First-principles data

At the PBEsol+DMFT level, NiPdSn (space group P4/nmm) shows a theoretical band-gap energy of 0.00 eV.

According to r2SCAN+D3(BJ), BCl₅GeH₃PSi (space group P2₁/m) (at 1 GPa) has a theoretical band-gap energy of 3.15 eV.

At the DFT-HSE06 level, GeI₆Pb₂ (space group R-3m) shows a theoretical band-gap energy of 2.41 eV.

At the DFT-HSE06 level, B₃Ga₂NSb₄ (space group R3m) shows a theoretical band-gap energy of 0.00 eV.

At the sX-LDA level, BaInP (space group P63/mmc) (on the lattice of BaAgP) shows a theoretical band-gap energy of 0.00 eV.

According to M06-SX, LiRhSnZr (space group F-43m) has a theoretical band-gap energy of 1.94 eV.

At the DFT-PBEsol level, AsIrZr (space group P4₂/mmc) shows a theoretical band-gap energy of 0.00 eV.

According to DFT-HSE06, AlIr₂Mn (space group P4/mmm) has a theoretical band-gap energy of 0.00 eV.

At the DFT-PBEsol level, CoCu₃ (space group P4/nmm) shows a theoretical band-gap energy of 0.00 eV.

At the B3LYP level, Cs4CdIn2Cl12 (space group R-3m) (on the lattice of Cs4CdBi2Cl12) shows a theoretical band-gap energy of 3.34 eV.

Experiment gives CdGeP2 (I-42d) a band gap of 1.8 eV. According to r2SCAN-L, chalcopyrite CdGeP₂ (I-42d order) has a theoretical band-gap energy of 1.12 eV.

According to PBEsol+D3, Hg₂MgO₄Zn (space group Pmm2) (on the lattice of MgCd2ZnO4) has a theoretical band-gap energy of 0.00 eV.

At the DFT-r2SCAN level, AgCuHgSnTe4 (space group I-4) (+3% uniaxial strain along [100]) shows a theoretical band-gap energy of 0.00 eV.

According to WC, CrMo₂N₂Si (space group P4mm) has a theoretical band-gap energy of 0.00 eV.

According to DFT-PBEsol, BaAuSn3 (space group I4mm) has a theoretical band-gap energy of 0.00 eV.

According to DFT-HSE06, CrMoN₄Ru₂ (space group P-6m2) has a theoretical band-gap energy of 0.00 eV.